{"formula": "ordered In0.75Ga0.25Te0.125Se0.875", "sg": "#8", "xc": "r2SCAN+D4+SOC", "calculated smallest direct gap [eV]": 0.886}
{"formula": "ilmenite-type magnesium titanium trioxide", "xc": "r2SCAN+D3(BJ)", "formation energy [eV/atom]": -3.28, "experiment": "formation enthalpy = -1570 kJ/mol, or -3.26 eV/atom (298 K, Kubaschewski's thermochemical tables)"}
{"formula": "At3KRb2", "sg": "#164", "xc": "PET-MAD-S 1.6 (machine-learned potential)", "shear modulus (Hill average) [GPa]": 2.40, "Young's modulus (Hill average) [GPa]": 6.61, "elastic constant C11 [GPa]": 12.26, "elastic constant C12 [GPa]": 5.47, "elastic constant C13 [GPa]": 8.83, "elastic constant C33 [GPa]": 10.21}
{"formula": "Sn2Ge3C", "sg": "Imm2", "xc": "PBEsol+D3", "remark": "doubtful: it includes the strain energy of another functional's geometry", "formation energy [eV/atom]": 0.41}